Calculated properties

Compound; Space group; Case; expt.; Functional; Remark; Ionization energy [eV]
(010) PbSnS2 surface; C2/m; 12.3-Å-thick slab; -; DFT (PBEsol); doubtful: the cells may differ in a second way, such as a distortion that only some of them made, so their differences needn't come from the stated change; 4.35
(11-20) ilmenite-type calcium stannate surface; -; 5.5-Å-thick slab; CaSnO3 (Pnma): ionisation energy 8.207 eV (film, 17 nm, in situ UPS); r²SCAN+rVV10; -; 6.30
(100) Rb2MgCl2I2 surface; I4/mmm; 5.1-Å-thick slab; -; HISS+SOC; -; 6.52
scheelite-type ScVO4; I41/a; (001) surface, 13.2 Å film; -; TASK; -; 8.17
(110) Gd3CuO6 surface; P-1; 11.8-Å-thick slab; -; HSE06 hybrid DFT; -; 6.50
calcium zinc oxysulfide (CaZnOS); P6_3mc; (11-20) surface plane, 7.5-Å-thick slab; -; HSE06 hybrid DFT; -; 5.97
AlSnO3; P-31m; (10-11) surface, 10.8 Å film; -; DFT (PBEsol); -; 6.70
(010) In3Ga2P2As3 surface; Cm; 6.2-Å-thick slab; -; HISS; -; 5.70
(11-20) MgAs2O6 surface; P-31m; 9.6-Å-thick slab; -; r2SCAN meta-GGA; -; 7.99
(100) SrAg2Te2 surface; I4/mmm; 8.4-Å-thick slab; -; rSCAN; -; 4.25
(010) Pb2Sn2SeTe3 surface; C2/m; 8.9-Å-thick slab; -; r2SCAN meta-GGA; -; 4.56
CuAsO2; -; sheet; -; r2SCAN meta-GGA; -; 4.54
KLiPdCl6; P312; (11-20) surface, 6.3 Å film; -; HISS; -; 8.56
Sb2SeTe2; -; two-dimensional structure; -; DFT (PBEsol); -; 5.13
(010) Zn5S2SeTe2 surface; Cm; 6.0-Å-thick slab; -; HSE06 hybrid DFT; -; 6.17
(100) Li2BaGeO4 surface; I-42m; 8.1-Å-thick slab; -; r2SCAN meta-GGA; -; 6.10
Po3Bi2; R-3m; two-dimensional structure, 3-layer slab; -; r²SCAN+D4; -; 4.82
(100) zircon-type lutetium orthovanadate surface; I4_1/amd; 10.5-Å-thick slab; -; r²SCAN+D3(BJ)-ATM; -; 7.69
(010) MgHgZnS3 surface; Imm2; 8.0-Å-thick slab; -; HSE06 hybrid DFT; -; 6.38
(11-20) Ga4NP2As surface; P3m1; 7.4-Å-thick slab; -; DFT (PBEsol); -; 5.23
(100) MgZn5O6 surface; C2/m; 12.8-Å-thick slab; -; r2SCAN meta-GGA; -; 5.19
(11-20) BiGaTeO6 surface; P312; 7.8-Å-thick slab; -; DFT (PBEsol); -; 7.13
(010) GaAlS2Se surface; Cm; 9.3-Å-thick slab; -; r2SCAN meta-GGA; doubtful: the cells may differ in a second way, such as a distortion that only some of them made, so their differences needn't come from the stated change; 6.38
(100) Sr2CoTcO6 surface; I4/m; 8.2-Å-thick slab; -; HSE06 hybrid DFT; not the ground state; 5.43
Bi2S2Se; R-3m; two-dimensional structure, 1L; -; DFT-LDA; -; 6.49
(11-20) TlTaF6 surface; R-3m; 3.9-Å-thick slab; -; HSE06 hybrid DFT; -; 9.46
(001) AuBiTe surface; P2_13; 3.4-Å-thick slab; -; HSE12s; -; 5.09
(110) Ga2PBi surface; I-42d; 6.2-Å-thick slab; -; HISS; -; 5.03
(110) Sr2AgBi surface; Fm-3m; 5.6-Å-thick slab; -; r²SCAN+D4; -; 2.92
(11-20) CsKNa2Te2 surface; P-3m1; 10.7-Å-thick slab; -; MS-PBEl; -; 3.91
(110) Ba2PoMnO6 surface; Fm-3m; 11.6-Å-thick slab; -; HSE12; not the ground state; 5.65
Pb4SnSSe4; C2/m; (100) surface, 12.3 Å film; -; HSE06 hybrid DFT; -; 4.93